Ru2Ta [#139] was studied in GGA-PBEsol, where its N(E) within ~0.2 eV of E_F equals 0.857 states/eV per atom, its average band velocity magnitude at E_F equals 4.022 10⁵ m/s, its polarization-averaged intraband plasma energy equals 5.651 eV, its in-plane Drude plasma frequency equals 6.458 eV, its ω_p ∥ c equals 3.518 eV and its ⟨ρλ⟩ (orientational average) equals 8.283 10⁻¹⁶ Ω m².

ScCu2Ga3 [P6/mmm] was studied in r²SCAN (remark: without LO-TO splitting), where its highest optical phonon frequency at Γ equals 312 cm-1.

Within r2SCAN+rVV10, Cd3NCl2I [Pm] is found to have a m_e* of 0.21 m_0.

PbSnAg2Br6 [#8] was studied in B1WC, where its calculated bandgap equals 3.50 eV.

Within GGA-PBEsol, Ni2PtCoGeSi [#99] is found to have a N(E) within ~0.4 eV of E_F of 0.708 states/eV per atom and a largest normal-mode wavenumber at the simulation cell's Brillouin-zone center of 397.3 cm-1.

Within GGA-PBEsol, ordered InAs0.25P0.75 [#8] is found to have a V/N of 26.0 Å^3/atom.

SbAl3As4 [#156] was studied in SOGGA, where its V/N equals 25.0 Å^3/atom.

CrCaF6 [#166] was studied in r²SCAN, where its enthalpy of formation equals -3.26 eV/atom.

Within HSE06, PdIn [P63/mmc] is found to have a V/N of 20.3 Å^3/atom.

Within HSE12, ZnRh2Ir [#65] is found to have a N(E) within ~0.2 eV of E_F of 0.485 states/eV per atom and an average band velocity magnitude at E_F of 7.089 10⁵ m/s.

Within LDA, BiLa4AsSb2 [#10] is found to have a V/N of 32.1 Å^3/atom.

delta-Sb2Te (biaxial ε_∥ = +1%, (0001) plane) was studied in LDA, where its N(E) within ~0.2 eV of E_F equals 0.058 states/eV per atom.

Ru5Cr [#65] was studied in PET-OMat-S (machine-learned potential), where its enthalpy of formation equals 0.12 eV/atom.

Within PET-OMAD-S (machine-learned potential), Al2SiSe [#122] is found to have an elastic stiffness constant C44 of 38.37 GPa, a Poisson's ratio (Hill) of 0.285, a longitudinal sound velocity v_l (polycrystalline) of 5.986 km/s, a polycrystalline shear wave velocity of 3.283 km/s and a θ_D from elastic constants of 381.7 K.

GaAlSc [#63] was studied in GGA-PBEsol, where its frequency of the lowest Γ-point optical mode (negative values denote imaginary frequencies) equals 108.8 cm-1, its electron-phonon coupling strength λ equals 0.363 and its average distance an electron travels between collisions at 300 K equals 6.165 nm.

PdNbGeSi [#31] was studied in GGA-PBEsol, where its frequency of the lowest Γ-point optical mode (negative values denote imaginary frequencies) equals 88.30 cm-1.

dimagnesium silicate [#164] was studied in LDA, where its V/N equals 10.1 Å^3/atom. Measurements on Mg2SiO4 (Pnma) find a volume of 10.31 Å³/atom (77 K, diffraction).

AuPd2Zr [#139] was studied in EAM (force field), where its frequency of the lowest Γ-point optical mode (negative values denote imaginary frequencies) equals 92.86 cm-1.

Within LDA, SnMgO2 [#107] (biaxial ε_∥ = +0.5%, (100) plane) is found to have a V/N of 16.5 Å^3/atom.

Within HSE06, RuIrO4 [#65] (1:1 superlattice) is found to have a N(E) within ~0.4 eV of E_F of 0.298 states/eV per atom.

Within MACE-MPA-0 (machine-learned potential), HgZn2YMg [#119] is found to have an enthalpy of formation of -0.28 eV/atom.

ordered BaGa2Te1.5Se2.5 [#6] was studied in r2SCAN+D4, where its enthalpy of formation equals -1.13 eV/atom.

Within HSE03, MnP-type nickel monosilicide (remark: doubtful) is found to have a N(E) within ~0.2 eV of E_F of 0.219 states/eV per atom.

Within GGA-PBEsol, tetragonal perovskite barium titanium oxide is found to have a V/N of 12.7 Å^3/atom. When BaTiO3 (P4mm) is measured, the volume is 12.81 Å³/atom (298 K, diffraction).

PbGe2Br6 [#12] was studied in GGA-PBEsol (remark: doubtful: it relaxed to a cell whose proportions differ from the given one's by over 8%; without LO-TO splitting), where its highest optical phonon frequency at Γ equals 215 cm-1.

Within GGA-PBEsol, AgZn2BaGe [#107] is found to have a frequency of the lowest Γ-point optical mode (negative values denote imaginary frequencies) of 66.57 cm-1.

Within GGA-PBEsol, GaRhS [#31] (under uniaxial strain of -2% in the [010] direction) is found to have a V/N of 15.7 Å^3/atom.

ordered Mg0.25Zn0.75S0.5Se0.5 [#38] was studied in r²SCAN, where its length of lattice vector a equals 3.946 Å, its b-axis lattice constant equals 7.940 Å, its length of lattice vector c equals 11.19 Å, its crystallographic density D_x equals 4.192 g/cc and its ⟨d_NN⟩ equals 2.392 Å.

MoMg4TeO10 [#38] was studied in GAM, where its harmonic mean of the directional hole effective masses equals 2.116 m_0 and its largest normal-mode wavenumber at the simulation cell's Brillouin-zone center equals 805.2 cm-1.

SnIrTiLi [#216] was studied in AM05, where its enthalpy of formation equals -0.69 eV/atom.

Within WC, TiZrC [#189] is found to have a calculated bandgap of 0.00 eV.

MgCd3S2Se2 [R3m] (at 6 GPa) was studied in HISS, where its calculated minimum direct band gap equals 2.370 eV.